Calculated properties

r²SCAN run on MgAlCH in P4/mmm, no. 123, +1.5% [110] uniaxial strain finished: volume per atom = 9.8 Å3/atom
LDA+U run on NbFeBa₂O₆ in P4/mmm, no. 123, ordered P4/mmm structure with 33% unlike-atom pairs (remark: not the ground state) finished: average DOS within approximately ±0.4 eV of the Fermi level = 0.054 states/eV per atom, spin polarization P close to the Fermi level = 13.90 %, maximum spin magnetic moment on a single atom = 4.135 μ_B
PET-OMat-S+D3(BJ) (machine-learned potential) run on bismuthinite (Bi2S3) in Pnma, +2.4% biaxial strain in the (001) plane finished: ΔE vs. the undeformed cell = 6.922 meV per atom, mean in-plane normal stress in the tension-positive convention = 1.723 GPa
SCAN run on Pt₃TeSSe₄, 2D sheet (remark: doubtful) finished: electron affinity = 4.57 eV
PET-OMat-S+D3(BJ) (machine-learned potential) run on pyrite-type HAlO₂ finished: modulus of rigidity (Hill average) = 145.6 GPa, VRH-averaged elastic modulus E = 356.4 GPa, elastic stiffness c11 = 436.0 GPa, elastic stiffness c12 = 104.3 GPa, elastic stiffness c44 = 133.5 GPa, isotropic Poisson ratio (VRH) = 0.224 [expt.: HAlO2 (Pmn21): shear modulus 145.2 GPa (single crystal, Brillouin scattering)]
GFN1-xTB (tight binding) run on BN in Fmm2, no. 42, -1.2% [100] uniaxial strain finished: ΔE vs. the undeformed cell = 3.259 meV per atom, uniaxial stress (tension positive) = -9.434 GPa
PBEsol run on Sr2AlTaSe6 in C2/m finished: mean bond length between the Se site and its 2 nearest neighbours = 2.548 Å
PBE run on ZnPbAsI in Pmm2, no. 25 finished: average DOS within approximately ±0.2 eV of the Fermi level = 0.316 states/eV per atom, average band velocity magnitude at EF = 3.926 10⁵ m/s
PBE run on B31 RhSi finished: volume per atom = 13.9 Å3/atom [expt.: RhSi (P21/c): volume 13.04 Å³/atom (diffraction)]
PBEsol run on Pb₂MnSr in P4/nmm, no. 129 finished: volume per atom = 28.1 Å3/atom
MACE-MPA-0 (machine-learned potential) run on HgSTe₄ in Pmmn, no. 59 finished: volume per atom = 31.6 Å3/atom
PBEsol run on SnInAu₃Co₃ in Pmm2, no. 25 finished: average DOS within approximately ±0.2 eV of the Fermi level = 0.814 states/eV per atom, spin polarization P close to the Fermi level = -53.24 %, maximum spin magnetic moment on a single atom = 1.871 μ_B
PBEsol run on Fe₃Se₄ in C2/m, no. 12, (010) plane strained biaxially by +1.6% finished: length of lattice vector a = 12.08 Å, b = 3.365 Å, unit-cell edge length c = 6.038 Å, calculated density = 7.327 g/cm³, ⟨dNN⟩ = 2.369 Å, minimum first-shell distance around Se = 2.349 Å [expt.: Fe3Se4 (C2/m): b = 3.54 Å (diffraction, on the paper's own axes); unstrained Fe3Se4 (monoclinic, pseudo NiAs type, C2/m): density 6.52 g/cm³ (powder, 293 K, X-ray density from cell, neutron diffraction)]
PBEsol run on SnHfPb₂O₆ in P4/mmm, no. 123 (remark: doubtful) finished: hole effective mass mh* harmonically averaged over directions = 1.622 mₑ
PBE run on CdBa₃F₈ in Pm, no. 6, +2.4% [100] uniaxial strain finished: volume per atom = 18.1 Å3/atom
PET-OMAD-S (machine-learned potential) run on MoW₂Si₆ in C222, no. 21 finished: modulus of rigidity (Hill average) = 135.3 GPa, VRH-averaged elastic modulus E = 334.3 GPa, isotropic Poisson ratio (VRH) = 0.235, speed of sound (longitudinal, polycrystalline) = 6.673 km s⁻¹, isotropic aggregate VS = 3.925 km s⁻¹, Debye temperature (elastic) = 546.9 K
SevenNet-0 (machine-learned potential) run on CdZnSiO4 in Imma (remark: without LO-TO splitting) finished: ω_max(Γ) = 708 cm⁻¹
HSE06@PBE run on γ-GaSe in R3m finished: computed smallest direct gap = 1.374 eV [expt.: band gap 2.0 eV]
LDA run on SnTiSr₂O₆ in I4/m, no. 87 finished: volume per atom = 12.2 Å3/atom
PBEsol run on Ga₅P₂As₂Sb in Imm2, no. 44 finished: volume per atom = 22.7 Å3/atom
PBEsol run on GaAlP₂Se₈ in C2, no. 5 finished: volume per atom = 24.8 Å3/atom
LDA run on In3GaTe2Se2 in P3m1 (remark: doubtful: it includes the strain energy of another functional's geometry) finished: ΔHf = -0.37 eV/atom
AM05 run on HfSrO₃ in Imma, no. 74, -0.5% [100] uniaxial strain finished: ΔE vs. the undeformed cell = 0.261 meV per atom, uniaxial stress (tension positive) = -1.229 GPa
vdW-DF-cx run on Au2Ag3In3 in Pmm2 (remark: doubtful: it includes the strain energy of another functional's geometry) finished: ΔHf = -0.05 eV/atom